When Ca3SiN3 (space group R-3) is calculated with r²SCAN, the total magnetic moment per atom is 0.00 μ_B/atom.
We ran HSEsol on β-BaZn2As2 (space group I4/mmm) and found that its cell volume per atom is 22.4 Å³/atom. In the lab, BaZn2As2 (Pnma) shows a volume of 23.19 Å³/atom (diffraction).
When MnRbN (space group P4/nmm) is calculated with r2SCAN+rVV10, the D_calc is 3.73 g/cm³, the ΔE vs. competing phases is 87 meV/atom, the energy of cohesion is 3.38 eV atom⁻¹ and the density of states at the Fermi energy is 0.79 per eV per atom.
When Eu2SiO4 (space group P2_1) is calculated with r²SCAN, the cell volume per atom is 14.6 Å³/atom. In experiments on Eu2SiO4 (Pnma), the volume is 14.10 Å³/atom (diffraction).